DFT results

Ag3 Ni2 Sc3 (#189) by PBEsol => density of states within about 0.2 eV of the Fermi energy 0.694 states/eV per atom, Hill shear modulus 40.55 GPa, E_VRH 107.8 GPa, C11 172.7 GPa, C12 86.79 GPa, C13 79.03 GPa
dizirconium silicide (#140), +2.4% uniaxial strain parallel to [110] by vdW-DF-C09 => density of states within about 0.2 eV of the Fermi energy 0.518 states/eV per atom
Fe1 Ir8 (#139), (001)-plane biaxial strain: +1% by PBEsol => density of states within about 0.2 eV of the Fermi energy 0.949 states/eV per atom, degree of spin polarisation around EF 10.04 %, largest local spin magnetic moment μ_spin 2.155 μ_B, E_strained − E_unstrained 5.260 meV atom⁻¹, mean in-plane normal stress in the tension-positive convention 5.944 GPa
Nd3FeSn (Pm-3m) by PBEsol (remark: doubtful) => density of states within about 0.2 eV of the Fermi energy 4.290 states/eV per atom, degree of spin polarisation around EF 91.18 %, largest local spin magnetic moment μ_spin 3.080 μ_B
LuGa2Al2 (I4/mmm), +2% biaxial strain in the (001) plane, other dimensions held by r2SCAN => density of states within about 0.2 eV of the Fermi energy 0.412 states/eV per atom, E_strained − E_unstrained 7.930 meV atom⁻¹, mean in-plane normal stress in the tension-positive convention 3.412 GPa
Ba1 Ge2 Mn2 (#139), (001) biaxial strain, ε∥ = +2%, ε⊥ = 0 by r2SCAN => density of states within about 0.2 eV of the Fermi energy 0.572 states/eV per atom, degree of spin polarisation around EF -3.33 %, largest local spin magnetic moment μ_spin 3.290 μ_B; vs experiment: unstrained Ba1 Ge2 Mn2 (I4/mmm): ordered moment = 3.6 μB (for Mn, 2 K, neutron diffraction)
Rh3 Sb1 Zn2 (#164), -1.6% uniaxial strain parallel to [11-20] by LAK => density of states within about 0.2 eV of the Fermi energy 0.372 states/eV per atom
Al1 In2 S4 (#82) by MS-B86bl => density of states within about 0.2 eV of the Fermi energy 0.352 states/eV per atom
Au5 In2 Sb2 (#164) by r2SCAN (remark: doubtful) => density of states within about 0.2 eV of the Fermi energy 0.385 states/eV per atom
Br6 Mo1 Tl1 (#225) by PBEsol => density of states within about 0.2 eV of the Fermi energy 0.905 states/eV per atom, degree of spin polarisation around EF 99.73 %, largest local spin magnetic moment μ_spin 0.808 μ_B
B1 Sb1 Se1 (#166), (0001)-plane biaxial strain: +4.5% by r2SCAN-L => density of states within about 0.2 eV of the Fermi energy 0.156 states/eV per atom
Al1 Cr1 Fe2 (#216) by PBEsol (remark: doubtful) => density of states within about 0.2 eV of the Fermi energy 0.774 states/eV per atom, average band velocity magnitude at EF 2.295 10⁵ m/s, degree of spin polarisation around EF -36.28 %, Hill shear modulus 84.08 GPa, E_VRH 217.3 GPa, C11 217.6 GPa
Co2Pt (Cm) by LDA => density of states within about 0.2 eV of the Fermi energy 0.879 states/eV per atom, degree of spin polarisation around EF -57.09 %, largest local spin magnetic moment μ_spin 1.731 μ_B
Cu6 Ta1 Ti2 (#191), under 4.5 GPa pressure by SCAN+rVV10 => density of states within about 0.2 eV of the Fermi energy 0.423 states/eV per atom
VMo5 (Cmmm) by LDA => density of states within about 0.2 eV of the Fermi energy 0.559 states/eV per atom
Cu3 W1 (#123) by r2SCAN => density of states within about 0.2 eV of the Fermi energy 0.522 states/eV per atom, average band velocity magnitude at EF 5.174 10⁵ m/s